Computed values

PtNiAl3 [P3m1] / GGA-PBEsol / ΔHf: -0.78 eV atom⁻¹
1T-NiTe2 [P-3m1], (11-20) surface, 7.7 Å film / r²SCAN (remark: doubtful: it includes the strain energy of another functional's geometry) / surface energy σ: 0.60 J m⁻²
CdMgTe2(11-20) slab [P3m1, no. 156], thickness t = 6.8 Å / DFT-LDA / ⟨dNN⟩: 2.727 Å / separation of the film's two opposite outermost atomic planes: 4.924 Å / minimum interatomic distance: 2.700 Å
2H-WTe2 / DFT-LDA (remark: doubtful) / hole effective mass mh* harmonically averaged over directions: 1.109 m0
ThCr2Si2-type Co2BaAs2(101) slab, thickness t = 7.6 Å / DFT-LDA / DOS within ~0.2 eV of EF: 0.578 states/eV per atom / largest local magnetic moment (spin contribution): 0.001 μB
PbI2 [P4_2/mnm, no. 136] / HSE06@PBE / computed Eg^dir: 2.814 eV; vs experiment: PbI2 (P-3m1): band gap = 2.4 eV (approximate)
NiFeBa2F8 [Cm, no. 8] / GGA-PBE / largest local magnetic moment (spin contribution): 3.789 μB
AlCuTi2 [Pmmm, no. 47], neutral copper antisite on the aluminum site (Cu_Al), 32-atom simulation cell / GGA-PBE / mean radial displacement of the defect's first coordination shell (positive outward): -0.015 Å / maximum host-atom displacement Δr_max: 0.028 Å
Si2CGe [P-4m2, no. 115], substitutional boron on the carbon site (B_C), 12.5% B doping / r²SCAN / lattice parameter along the a axis: 3.441 Å / c lattice constant: 5.133 Å / average distance from the dopant site to its 4 nearest neighbors: 2.058 Å / relative variation of the volume per atom: 0.790 %
L10 FeNi / EAM (force field) / mean atomic volume: 11.3 Å3/atom; vs experiment: volume = 11.49 Å³/atom (diffraction)
AlCsBr4 [Pnma, no. 62], neutral bromine vacancy (V_Br) (site 2 of 3), 24-atom simulation cell, with respect to the elemental phases / PET-OMat-S (machine-learned potential) / formation energy: 3.26 eV
beta-Si3N4(0001) slab, thickness t = 7.3 Å / HSE06@PBE / computed bandgap energy: 3.35 eV; vs experiment: bulk Si3N4 (amorphous): band gap = 5.0 eV (approximate value)
Sn2HfS5Se [Cm, no. 8], 2D form, N = 2 layers / HSE06@PBE / computed bandgap energy: 1.46 eV
MgHg2Te3 [P3m1, no. 156], neutral oxygen at an interstitial site (O_i), 24-atom simulation cell, with respect to the elemental phases / MACE-MPA-0 (machine-learned potential) / formation energy: -1.31 eV
Pb6Se2STe3 [Cm, no. 8] / r²SCAN (remark: doubtful) / hole effective mass mh* harmonically averaged over directions: 0.140 m0
MoWSi4 [P2, no. 3], substitutional gallium on the silicon site (Ga_Si) (site 4 of 8), on 1 of 24 sublattice sites / r²SCAN / computed gap between the highest occupied and lowest unoccupied levels: 0.000 eV
Fe2Co [Fmmm], (100) surface, 4.2 Å film / SevenNet-0 (machine-learned potential) / surface energy σ: 2.32 J m⁻²
Ti2CN [P4/mmm], (110) surface, 4.3 Å film / GGA-PBE / surface energy σ: 1.52 J m⁻²
Pt3TeSe5 [P3m1, no. 156], neutral selenium vacancy (V_Se) (site 4 of 5), 36-atom simulation cell / rev-vdW-DF2 / DOS within ~0.4 eV of EF: 0.304 states/eV per atom
CdI2-type HfSe2 / PBE+D3(BJ) / lattice parameter along the a axis: 3.717 Å / c lattice constant: 6.066 Å / density: 7.698 g/cm³ / ⟨dNN⟩: 2.669 Å / mean interlayer spacing ⟨d⟩: 6.066 Å; vs experiment: a = 3.733, c = 6.146 Å (C6), density = 7.46 g/cm³
Rh3MoZr2 [R-3m, no. 166], neutral zirconium vacancy (V_Zr), 24-atom simulation cell / GGA-PBE (remark: doubtful: the average over energy may be far from the value at the Fermi level itself, and can even change the other way) / DOS within ~0.4 eV of EF: 0.875 states/eV per atom
R8 Ge [R-3, no. 148] / DFT-LDA / mean atomic volume: 19.8 Å3/atom; vs experiment: Ge (Fd-3m): volume = 22.63 Å³/atom (298 K, diffraction)
InAl5As2P4 [P1, no. 1] / MACE-MPA-0+D3(BJ) (machine-learned potential) / VRH shear modulus G: 39.62 GPa / modulus of elasticity (Hill average): 104.2 GPa / frequency of the highest optical mode at Γ in the computed cell: 435.8 1/cm / ΔE_mix vs. Cm Al5InP6 and Cm Al5InAs6: -1.675 meV per atom
2H-SnS2 [P-3m1] / DFT-LDA / hole effective mass mh* harmonically averaged over directions: 0.624 m0
ZnZr2, (100) slab, around 8 angstroms thick, outermost zinc swapped out for cadmium / GGA-PBE / ⟨dNN⟩: 2.952 Å / out-of-plane distance between the outermost atoms: 7.281 Å / distance from a substituent to the closest unsubstituted atom of the slab: 3.119 Å
TiHfSi4(110) slab [F222, no. 22], thickness t = 4.3 Å / GGA-PBE / DOS within ~0.2 eV of EF: 0.498 states/eV per atom
GaBNSb [P3m1, no. 156] / GGA-PBEsol (remark: without LO-TO splitting) / maximum zone-center phonon frequency (no LO-TO splitting): 841 1/cm
MoFe2B4 [Immm], (001) surface, 12.5 Å film / CHGNet 0.3.0 (machine-learned potential) / surface energy σ: 1.10 J m⁻²
InScYN3 [I4mm, no. 107], neutral scandium vacancy (V_Sc), 30-atom simulation cell, with respect to the elemental phases / GGA-PBEsol (remark: doubtful) / formation energy: 8.95 eV
Ta2LiNaO6 [Cmmm, no. 65] / GGA-PBEsol / effective mass of electrons: 0.42 m0
AlIn3N4 [Pm, no. 6], neutral nitrogen vacancy (V_N) (site 1 of 4), 32-atom simulation cell, with respect to the elemental phases / r²SCAN+rVV10 (remark: doubtful: it includes the strain energy of another functional's geometry) / formation energy: 3.05 eV
Hf5C2N3 [R-3m, no. 166] / GGA-PBE / DOS within ~0.2 eV of EF: 0.225 states/eV per atom / VRH shear modulus G: 185.5 GPa / modulus of elasticity (Hill average): 448.2 GPa / second-order elastic constant C11: 500.7 GPa / second-order elastic constant C12: 125.8 GPa / second-order elastic constant C13: 144.7 GPa